DFT results

formula, symmetry, system, theory, remark, result, measured
V5Mo, "C2/m, monoclinic", -, WC, -, average volume per atom 13.5 Å^3/atom, -
1T-PdSe2, "P-3m1, trigonal", -, PET-OMat-S (machine-learned potential), without LO-TO splitting, maximum zone-center phonon frequency (no LO-TO splitting) 223 cm^-1, "PdSe2 (orthorhombic puckered pentagonal layered, Pbca): highest zone-centre phonon 271.5 cm⁻¹ (300 K, Raman)"
In2AlP2Sb, P3m1, -, LDA, doubtful: it includes the strain energy of another functional's geometry, ΔHf -0.20 eV atom⁻¹, -
LiHg2TlSe2S2, C2, -, PET-MAD-S 1.6 (machine-learned potential), -, average volume per atom 26.7 Å^3/atom, -
MnCo2Pb3, Cmmm, on the lattice of MnCo2Sn3, LDA, -, average DOS within approximately ±0.2 eV of the Fermi level 0.793 states/eV per atom; spin polarisation near the Fermi level -13.27 %; maximum local spin moment 2.596 μB, -
Pd5SnGe, P4/mmm, -, PBEsol, -, average volume per atom 15.8 Å^3/atom, -
Au2HgSnS3Te, "Cm, monoclinic", -, r2SCAN, -, average Au-site bond length (4 nearest neighbors) 2.683 Å, -
CaYAg2Ge2, "P-3m1, trigonal", -, HSEsol, -, average DOS within approximately ±0.2 eV of the Fermi level 0.390 states/eV per atom; Hill shear modulus 43.25 GPa; isotropic Young's modulus in the Voigt–Reuss–Hill (VRH) scheme 106.9 GPa; elastic tensor component C11 162.2 GPa; elastic tensor component C12 49.09 GPa; elastic tensor component C13 37.90 GPa, -
B2 CoAl, "Pm-3m, cubic", under biaxial strain of +3% in the (111) plane, HSE03, -, computed bandgap 0.00 eV, "unstrained CoAl (Pm-3m): band gap 0 eV (metallic, no gap)"
Ba3Ca, "P4/mmm, tetragonal", -, r2SCAN, doubtful, "basal-plane ρe-ph at room temperature 111.1 μΩ·cm; ρc (phonon-limited, 300 K) 125.2 μΩ·cm; electron-phonon mass enhancement parameter λ 0.406; electronic MFP λe (T = 300 K) 3.700 nm", -
La6Pb3O2, I4/mmm, -, r2SCAN, -, average DOS within approximately ±0.4 eV of the Fermi level 0.495 states/eV per atom, -
CoPt8, I4/mmm, -0.75% biaxial strain in the (001) plane, SevenNet-0 (machine-learned potential), -, E_strain 0.635 meV per atom; average in-plane stress (tensile positive) -0.887 GPa, -